Computed values

tetragonal La3Ni2Au (space group P4/mmm)
functional: BEEF-vdW
volume: 24.5 Å³/atom

tetragonal InSc2N3 (space group I-4m2)
functional: PBEsol
volume: 14.6 Å³/atom

orthorhombic BaMnO2 (space group Cmcm)
functional: r²SCAN
volume: 16.9 Å³/atom

tetragonal FePdPt2 (space group P4/mmm), -0.75% axial strain in the [110] direction
functional: PET-OMat-S (machine-learned potential)
volume: 14.8 Å³/atom

Pb4CGe3 (space group P-4m2), -3% biaxial strain in the (001) plane
functional: rev-vdW-DF2
volume: 28.9 Å³/atom

SrAgO2 (space group P4/mmm)
functional: MACE-MPA-0 (machine-learned potential)
volume: 15.3 Å³/atom

tetragonal Y4SbS3 (space group I4/mmm)
functional: BEEF-vdW
volume: 23.7 Å³/atom

monoclinic In2S3 (space group C2/m), +3% isotropic strain within the (001) plane
functional: LDA
volume: 23.2 Å³/atom
observed: unstrained In2S3 (R-3c): volume = 21.83 Å³/atom (diffraction)

Ga3AlNAs3 (space group Cm)
functional: r²SCAN
volume: 19.4 Å³/atom

orthorhombic TaNbMo2P4 (space group Amm2)
functional: BEEF-vdW
volume: 15.2 Å³/atom

orthorhombic VRuRhPt (space group Pmmm)
functional: r²SCAN
volume: 13.8 Å³/atom

MgGeP2 (space group I-42d)
functional: SevenNet-0 (machine-learned potential)
volume: 22.6 Å³/atom

monoclinic Lu3BiSb2O6 (space group C2/m)
functional: HSE06
volume: 17.1 Å³/atom

CuGa3P2Te2 (space group P-4m2)
functional: HSE06
volume: 23.8 Å³/atom

hexagonal Mo3WN4 (space group P-6m2)
functional: PBEsol
volume: 9.9 Å³/atom

TaHfWMo (space group P4mm)
functional: PBEsol
volume: 17.1 Å³/atom

Ag2LiAsSe4 (space group I-4)
functional: r²SCAN+D3(BJ)
volume: 24.6 Å³/atom

Sr4SbAs3H4 (space group Cm)
functional: r²SCAN
volume: 23.5 Å³/atom

Ba2Sb2O5 (space group P21/c)
functional: HSE06
volume: 18.2 Å³/atom

tetragonal Sc2PdCu2 (space group I4/mmm)
functional: r²SCAN
volume: 16.1 Å³/atom

Nb6AlSn (space group Pm-3)
functional: r²SCAN+SOC
volume: 18.0 Å³/atom

chalcopyrite CuGaSe2 (space group I-42d)
functional: HSEsol
volume: 21.4 Å³/atom
observed: volume = 21.76 Å³/atom (293 K, diffraction)

tetragonal Ag3UO4 (space group I4/mmm)
functional: MACE-MPA-0 (machine-learned potential)
volume: 15.4 Å³/atom

Ti2RhAl3 (space group P3m1)
functional: PET-OMAD-S (machine-learned potential)
volume: 15.6 Å³/atom